Calculated properties

formula; space group; system; method; remark; result; experimental value
MoSn₃S₈; R-3m; -; PET-MAD-S 1.6 (machine-learned potential); -; lowest optical phonon frequency at Γ (imaginary shown as negative) 46.80 cm^-1; -
SrGeO₂; -; nanosheet; HSE06; -; theoretical smallest direct gap 3.174 eV; -
KTiOSe; Pmm2; -; SevenNet-0 (machine-learned potential); doubtful: it relaxed to a cell whose proportions differ from the given one's by over 8%; ΔEf -1.68 eV per atom; -
Ba₂OI₂; Ibam; -1.5% biaxial strain in the (001) plane; PET-MAD-S 1.6 (machine-learned potential); -; cell volume per atom 35.5 Å³/atom; -
Sn₂Pb₃Si₃; P3m1; -; SevenNet-l3i5 (machine-learned potential); without LO-TO splitting; highest-frequency Γ mode without LO–TO splitting 430 cm^-1; -
ZnSiO3; R32; +1.5% uniaxial strain along [11-20]; PBE; -; electron band mass 0.32 m_0; -
BaC2; P6/mmm; -; PBEsol; -; ΔEf 1.23 eV per atom; BaC2 (I4/mmm): formation enthalpy = -74.9 kJ/mol (298.15 K)
B1 HfN; -; -; MACE-MPA-0 (machine-learned potential); -; cell volume per atom 11.6 Å³/atom; volume = 11.53 Å³/atom (diffraction)
Hf₃CoPd₂Ge₃; Amm2; on the lattice of Ti3CoPd2Ge3; PBE; -; theoretical bandgap energy 0.00 eV; -
TiNbCo₄Al₂; Pmm2; -; r²SCAN; doubtful: it includes the strain energy of another functional's geometry; ΔEf -0.16 eV per atom; -
GeSe2; I-42d; -; HSE06@PBE; -; theoretical smallest direct gap 2.489 eV; GeSe2 (P21/c): band gap = 2.5 eV (crystalline)
Fe₃Ni₅; Pmm2; -; PBE; -; "unit-cell parameter a 2.508 Å; cell parameter along the b axis 7.053 Å; lattice parameter c 5.071 Å; mass density 8.533 g/cc; average nearest-neighbor distance 2.487 Å; minimum first-shell distance around Ni 2.474 Å"; -
InSb; -; -; PW91; -; cell volume per atom 36.1 Å³/atom; volume = 34.12 Å³/atom (diffraction)
B1 HfC; -; -; PBE; -; ΔEf -1.01 eV per atom; formation enthalpy = -209.6 kJ/mol
Pb₂TiBiO₆; Fm-3m; at 4 GPa; PBEsol; -; "unit-cell parameter a 8.166 Å; mass density 9.357 g/cc; average nearest-neighbor distance 2.142 Å; average distance from the Ti site to its 6 nearest neighbors 1.926 Å"; -
Ga₂PAs; Cm; -; GW (G0W0@PBEsol); -; theoretical bandgap energy 1.59 eV; Ga2PAs (alloy, F-43m): band gap = 2.0 eV (300 K)
GeSnO2; P21/m; -; rev-vdW-DF2; -; ΔEf -1.34 eV per atom; -
Al5P3As2; I-4m2; -2.25% biaxial strain in the (110) plane, other dimensions held; PBEsol; doubtful; static dielectric constant κ 10.6; -
TaNbP₂; Pmm2; -; PBE; -; bulk modulus B0 193 GPa; -
Sn₃Sb; Pmmm; -; LDA; -; lowest optical phonon frequency at Γ (imaginary shown as negative) 18.46 cm^-1; -
YNbO4; Cmmm; -; GW (G0W0@PBE); -; theoretical bandgap energy 3.77 eV; YNbO4 (monoclinic fergusonite, C2/c): band gap = 4.55 eV (powder, UV-vis diffuse reflectance)
marcasite-type RuSb2; Pnnm; -; PET-OMAD-S (machine-learned potential); -; bulk modulus B0 116 GPa; -
CaMgB8; Pmn21; -; PBE; -; longest B–neighbour distance in the first coordination sphere 1.874 Å; -
Mg₂CdZn₃O₆; Cm; -; PBE; doubtful: the differences between the cells may be largely numerical noise or rounding; electron band mass 0.20 m_0; -
rock-salt LiCl; -; +2% biaxial strain in the (001) plane; PBE+D4; without LO-TO splitting; highest-frequency Γ mode without LO–TO splitting 234 cm^-1; LiCl (Fm-3m): highest zone-centre phonon = 201 cm⁻¹ (film, far-infrared transmission)
InFe2GaO6; P-3m1; -0.75% biaxial strain in the (10-10) plane; MACE-MPA-0 (machine-learned potential); -; cell volume per atom 11.6 Å³/atom; -
CrGaF₅; Immm; -; PBEsol; -; cell volume per atom 13.1 Å³/atom; -
InGaN₂; P3m1; -4.5% uniaxial strain along [1-100]; GFN1-xTB (tight binding); without LO-TO splitting; highest-frequency Γ mode without LO–TO splitting 473 cm^-1; -
NbMoS₄; -; nanosheet, +2% uniaxial strain in its plane, at right angles to a shortest lattice vector; PW91; -; "density of states within about 0.2 eV of the Fermi energy 0.487 states/eV per atom; strain energy 3.806 meV per atom; uniaxial stress (tension positive) 2.056 N/m"; -
alpha-Sn2P2O7; P21/c; -1.5% biaxial strain in the (001) plane; PBEsol; -; "longest O–neighbour distance in the first coordination sphere 1.589 Å; strain perpendicular to the (001) plane 0.559 %"; -
InGa₂N₃; I-4m2; -; PET-OMat-S (machine-learned potential); -; lowest optical phonon frequency at Γ (imaginary shown as negative) 123.8 cm^-1; -
CoNiGeSi; Pmn2₁; -; PBE; -; cell volume per atom 12.8 Å³/atom; -